Computed values

With GW (G0W0 from r²SCAN), we obtain for InGaF6 (R-3, no. 148) a theoretical direct gap E_g,dir of 8.576 eV.
Calculations on CsHI2 (I4/mcm, no. 140) (ε_[100] = -0.5%, uniaxial) with RS-DDH yield a theoretical direct gap E_g,dir of 5.973 eV.
Calculations on MgHg2Zn3S6 (Cm, no. 8) with HSE06@PBE yield a theoretical direct gap E_g,dir of 1.960 eV.
With HSE12, we obtain for Sr2CoTaO6 (Fm-3m, no. 225) a theoretical direct gap E_g,dir of 4.417 eV and a median ħω of optical transitions of 9.780 eV.
Calculations on C8H6BrN3O2 (P-1, no. 2) with rVV10 yield a theoretical direct gap E_g,dir of 2.855 eV.
Calculations on Cs4Ag2AsP (Amm2, no. 38) with vdW-DF-cx yield a theoretical direct gap E_g,dir of 1.020 eV.
Calculations on Hg5Se4Te (R3m, no. 160) (+3% (0001) biaxial strain) with r²SCANh yield a theoretical direct gap E_g,dir of 0.184 eV.
Calculations on CoSnTe (P21/c, no. 14) (lattice parameters set to RhSnTe values) with sX-LDA (remark: doubtful: the gap is so narrow that the bands may be crossed or inverted) yield a theoretical direct gap E_g,dir of 0.102 eV.
Calculations on MgIn2SnO6 (P-3m1, no. 164) (lattice parameters set to MgGa2SnO6 values) with SCAN0 yield a theoretical direct gap E_g,dir of 3.348 eV and a median ħω of optical transitions of 11.46 eV.
Calculations on C2H4N2Se2 (P21/c, no. 14) (pressurized to 1 GPa) with HSE06+D3 yield a theoretical direct gap E_g,dir of 2.707 eV.
With DFT-LDA, we obtain for Ga2PAs (Cm, no. 8) (+1% (010) biaxial strain) a theoretical direct gap E_g,dir of 0.837 eV. As measured, GaP0.5As0.5 (alloy, F-43m) has a smallest direct gap of 2.04 eV (polycrystal, 1e+17 carriers per cm³, 300 K, electroreflectance).
Calculations on 3R-AgScO2 with mTASK yield a theoretical direct gap E_g,dir of 4.101 eV.
Calculations on AgTlO2 (R-3m) (+1.2% biaxial strain in the (11-20) plane) with HSE06 hybrid DFT (remark: doubtful) yield a theoretical direct gap E_g,dir of 0.658 eV.
Calculations on hexagonal disodium carbonate (-0.5% (0001) biaxial strain) with r2SCAN meta-GGA yield a theoretical direct gap E_g,dir of 3.970 eV.
Calculations on La2Al3LuO9 (P3m1, no. 156) with HSE06 hybrid DFT yield a theoretical direct gap E_g,dir of 4.517 eV.
With HSE03, we obtain for Cu4ZnHgSn2Se6Te2 (Cm) (+3% uniaxial strain along [010], other dimensions held) a theoretical direct gap E_g,dir of 0.198 eV.
Calculations on Ba3ZnSe4 (R-3c, no. 167) (ε_[0001] = +0.8%, uniaxial) with GW (G0W0 from HSE06) yield a theoretical direct gap E_g,dir of 3.161 eV and a median ħω of optical transitions of 6.949 eV.
With MN15, we obtain for AsSCl (P-1, no. 2) a theoretical direct gap E_g,dir of 4.859 eV.
Calculations on C6H3I2NO3 (P-1, no. 2) with evGW0@r²SCAN yield a theoretical direct gap E_g,dir of 4.824 eV.
Calculations on hafnium pentatelluride (Cmcm, no. 63) (ε_[001] = -1.5%, uniaxial) with B1WC yield a theoretical direct gap E_g,dir of 0.292 eV. Measurements on unstrained HfTe5 (Cmcm) find a band gap of 0.01 eV (single crystal, 4.2 K, magneto-infrared Landau level spectroscopy).
Calculations on InS (I4/mmm) (at 1 GPa) with HSE06 hybrid DFT yield a theoretical direct gap E_g,dir of 1.853 eV. In experiments on InS (β, orthorhombic) at ambient pressure, the smallest direct gap is 2.58 eV.
With HSE06+D3(BJ), we obtain for C12H10Cl2CdN2O4 (P-1, no. 2) a theoretical direct gap E_g,dir of 3.897 eV.
Calculations on HgIn4Sb4Te (R3m, no. 160) with HSE06 hybrid DFT yield a theoretical direct gap E_g,dir of 0.194 eV.
Calculations on Mg2SnGeS6 (R3, no. 146) with HSE06+D3(BJ) yield a theoretical direct gap E_g,dir of 2.313 eV.